Computed values

* LiLa2FeO6 (R-3, rhombohedral), -1% (11-20) biaxial strain: HSE06 hybrid DFT (remark: not the ground state) net spin moment 0.30 μ_B/atom
* CaScPb6 (P4/mmm, tetragonal): PET-OMat-S (machine-learned potential) bulk modulus B 43 GPa
* tungsten thiotetrabromide (P-1, triclinic), constrained to the WSCl4 lattice: rev-vdW-DF2 direction-averaged hole mass m_h (harmonic mean) 1.138 m₀, median optical transition energy 2.774 eV
* V3FeAl2C2 (P3m1, trigonal): DFT-LDA net spin moment 0.22 μ_B/atom
* scheelite calcium tungstate, uniaxial strain ∥ [001]: -3%: MACE-MPA-0 (machine-learned potential) atomic volume 13.5 Å³/atom; vs measured: unstrained CaWO4 (I41/a): volume = 13.03 Å³/atom (diffraction)
* Ga2AlB2P5 (R3m, rhombohedral): SCAN computed band gap E_g 0.98 eV
* KInF3 (R3, rhombohedral): r2SCAN+D3(BJ) electron band mass 0.74 m₀
* chromium aluminum carbide (R3m, rhombohedral): PBEsol+SOC computed band gap E_g 0.00 eV; vs measured: Cr2AlC (MAX phase): band gap = 0 eV (metallic, no gap)
* LaIr2Zn2 (I4/mmm, tetragonal), applied [100]–[001] shear of +3.6%: r2SCAN+SOC density of electronic states g(E) within roughly 0.2 eV on either side of the Fermi level 0.457 states/eV per atom
* Rb2LiCrI6 (P-3m1, trigonal), -0.75% (0001) biaxial strain: r2SCAN meta-GGA net spin moment 0.30 μ_B/atom
* VW3O8 (Immm, orthorhombic), uniaxial strain ∥ [001]: -3.6%: SCAN+rVV10 density of electronic states g(E) within roughly 0.4 eV on either side of the Fermi level 0.311 states/eV per atom, spin polarization near the Fermi level -19.86 %, largest local magnetic moment (spin contribution) 1.853 μ_B
* Y3Co7Pt2 (R-3m, rhombohedral): SevenNet-0 (machine-learned potential) VRH shear modulus G 28.27 GPa, E_Hill 78.75 GPa, elastic stiffness coefficient c11 164.5 GPa, elastic stiffness coefficient c12 128.6 GPa, elastic stiffness coefficient c13 83.51 GPa, elastic stiffness coefficient c33 186.5 GPa
* TaNb4C5 (R-3m), at 6 GPa: r2SCAN meta-GGA computed band gap E_g 0.00 eV
* hexagonal molybdenum disilicide, uniaxial strain ∥ [11-20]: -1.5%: PET-MAD-S 1.6 (machine-learned potential) strain energy E_s 3.048 meV/atom, uniaxial stress (+ tensile, − compressive) -5.100 GPa
* Fe4CoIn2 (R-3m, rhombohedral), uniaxial strain ∥ [0001]: +1.5%: DFT-LDA density of electronic states g(E) within roughly 0.2 eV on either side of the Fermi level 0.689 states/eV per atom, spin polarization near the Fermi level -16.42 %, largest local magnetic moment (spin contribution) 2.424 μ_B
* L10 PtCo: PBEsol+SOC (remark: not the ground state) net spin moment 0.00 μ_B/atom; vs measured: net moment = 1.2 μB/atom
* Pb3SrTa2S9 (P-3m1): MACE-MPA-0 (machine-learned potential) (remark: without LO-TO splitting) highest Γ-point phonon frequency 438 cm-1
* Mn3Ge (P63/mmc, hexagonal), under 16 GPa: SOGGA net spin moment 0.97 μ_B/atom; vs measured: Mn3Ge (D0_22, I4/mmm) at ambient pressure: saturation moment per atom = 0.23 μB (298 K, composition Mn3.4Ge)
* Pb6S2SeTe3 (Pmmm, orthorhombic), +1.5% (001) biaxial strain: GGA-PBEsol strain energy E_s 3.706 meV/atom, mean in-plane stress (negative in compression) 1.249 GPa
* TiCu2Al (P4/mmm, tetragonal), ordered, space group P4/mmm, 67% unlike pairs: PBEsol+DMFT largest paramagnetic-state d-shell local moment at long times 0.311 μ_B, instantaneous d-shell moment (maximum over sites) 1.704 μ_B, quasiparticle mass enhancement factor m*/m_b 1.210
* HfCo8 (I4/mmm, tetragonal), ferromagnetic: GGA-PBEsol unit-cell parameter a 7.555 Å, length of lattice vector c 3.562 Å, crystal density 10.62 g/cm^3, ⟨d_NN⟩ 2.370 Å
* Hf2IrSi2 (C2/m, monoclinic), under 8 GPa: r2SCAN meta-GGA atomic volume 15.8 Å³/atom
* ordered PbMgS1.5Se0.5 (R3m, rhombohedral): MACE-MPA-0+D3(BJ) (machine-learned potential) atomic volume 22.2 Å³/atom
* LaIrPd (Imma, orthorhombic), +4.5% (001) biaxial strain: r2SCAN+SOC density of electronic states g(E) within roughly 0.2 eV on either side of the Fermi level 0.575 states/eV per atom
* NaNbWO6 (P-421m, tetragonal): evGW0@r2SCAN computed E_g (direct) 4.175 eV
* Cr3Ir (Pm-3n, cubic), -1.5% (001) biaxial strain: r2SCAN meta-GGA crystal density 12.04 g/cm^3, ⟨d_NN⟩ 2.331 Å, smallest first-neighbour distance of iridium 2.546 Å, largest Ir–ligand distance in the first coordination shell 2.584 Å
* sillimanite (Al2SiO5) (Pnma): GGA-PBEsol threshold energy for strong absorption (10 per micrometer) 6.618 eV, 589 nm reflectivity 7.186 %, refractive index at a wavelength of 589 nm 1.732, k (589 nm) 0.000, refractive index at a wavelength of 193 nm 2.045, k (193 nm) 0.115; vs measured: refractive index = 1.66 (sillimanite, at 589 nm, average over directions)
* CdHg3S4 (P-43m), on the lattice of MgHg3S4: rSCAN electron band mass 0.04 m₀
* Cs2NiBr5 (P4/mmm, tetragonal): r2SCAN+rVV10 atomic volume 35.5 Å³/atom
* manganese aluminum boride MAB phase, +1.2% (100) biaxial strain: HISS computed band gap E_g 0.00 eV; vs measured: unstrained Mn2AlB2 (Cmmm): band gap = 0 eV (metallic, no gap)
* RbUO3Cl (P21/m, monoclinic), +3% strain along the [100] axis, no transverse cell relaxation: r2SCAN meta-GGA computed E_g (direct) 2.103 eV
* LaYO2Te (I4mm, tetragonal), -2.4% (001) biaxial strain: SevenNet-0 (machine-learned potential) strain energy E_s 11.55 meV/atom, mean in-plane stress (negative in compression) -3.691 GPa